Simulation summary

## hexagonal LiSnBr3 (P63, #173)
r2SCAN meta-GGA results
r2SCAN-calculated ε_inf: 4.68

## monoclinic BiAsO3 (P21/m, #11)
r2SCAN meta-GGA results
r2SCAN-calculated ε_inf: 5.49

## rutile SnO2 (P42/mnm)
r2SCAN meta-GGA results
r2SCAN-calculated ε_inf: 4.12
lab value: electronic permittivity 4.05 (average over crystal directions)

## monoclinic BaTaNbO6 (Pc, #7)
r2SCAN meta-GGA results
r2SCAN-calculated ε_inf: 4.68

## NiAs-type BaO (P63/mmc)
r2SCAN meta-GGA results
r2SCAN-calculated ε_inf: 4.03
lab value: BaO (Fm-3m): electronic permittivity 4 (square of refractive index)

## monoclinic Rb4Sb2O5 (P21/m, #11)
r2SCAN meta-GGA results
r2SCAN-calculated ε_inf: 3.15

## tetragonal Zn4BAsO4 (I-4, #82)
r2SCAN meta-GGA results
r2SCAN-calculated ε_inf: 6.41

## rhombohedral calcium metagermanate (R-3c, #167)
r2SCAN meta-GGA results
r2SCAN-calculated ε_inf: 4.05